Simulation summary

ordered Sc₀.₅Al₀.₅N [P6₃mc, #186] / HSE06 / volume 11.3 Å³/atom
CaPtBe [I41md] / r²SCAN+rVV10 / volume 18.4 Å³/atom
ZrSn₂O₆ [Pbcn, #60] / r2SCAN / volume 12.1 Å³/atom
LiY₂Ru [Fm-3m, #225] / r²SCAN+rVV10 / volume 20.8 Å³/atom
AcRuSi₃ [I4mm, #107] / r2SCAN / volume 19.0 Å³/atom
disilver sulfide (Ag₂S) [P2₁2₁2₁, #19] / r²SCAN+rVV10 / volume 17.9 Å³/atom; vs experiment: Ag2S (P21/c): volume = 18.95 Å³/atom (diffraction)
Li3YSb2 [P-3m1] / r²SCAN+rVV10 / volume 21.1 Å³/atom
CsInI2 [R-3m] / r²SCAN+rVV10 / volume 48.4 Å³/atom
ThNiGe [P6₃/mmc, #194] / r2SCAN / volume 20.0 Å³/atom
WTe2 [Pmn21] / r²SCAN+rVV10 / volume 26.3 Å³/atom
CrB-type tantalum monoboride / PBE / volume 11.4 Å³/atom; vs experiment: volume = 11.21 Å³/atom (diffraction)
CrB-type ThRh / r2SCAN / volume 23.2 Å³/atom